DFT results

HSE06 run on alpha-yttrium dicarbide, under uniaxial strain of +2% in the [110] direction finished: average volume per atom = 14.0 Å3/atom [measured: unstrained YC2 (I4/mmm): volume 13.95 Å³/atom (diffraction)]
PBEsol+D3(BJ) run on C6H9N3S2 in P2_1, under 0.5 GPa finished: orientationally averaged effective hole mass (harmonic average) = 4.103 m_e
PET-OMat-S (machine-learned potential) run on Nb6W in C2/m (remark: without LO-TO splitting) finished: highest optical phonon frequency at Γ = 210 cm-1
HSE06 run on Ni7W in Fm-3m (remark: doubtful: the run may have ended in a false, metastable or unconverged electronic or spin state) finished: total magnetic moment per atom = 0.27 μ_B/atom
r2SCAN+rVV10 run on Sn3PtSSe7 in Cm finished: electron effective mass = 0.46 m_e
SevenNet-l3i5 (machine-learned potential) run on Pt2Rh3 in R-3m finished: shear modulus (VRH average) = 65.57 GPa, E_VRH = 180.7 GPa, elastic stiffness coefficient c11 = 368.2 GPa, elastic stiffness coefficient c12 = 208.2 GPa, elastic stiffness coefficient c13 = 176.5 GPa, elastic stiffness coefficient c33 = 358.7 GPa
AM05 run on F6NiRu in P312, under uniaxial strain of -1% in the [1-100] direction finished: total magnetic moment per atom = 0.50 μ_B/atom
OFR2 run on Al5CuNiPt in P4mm finished: density of states within about 0.2 eV of the Fermi energy = 0.345 states/eV per atom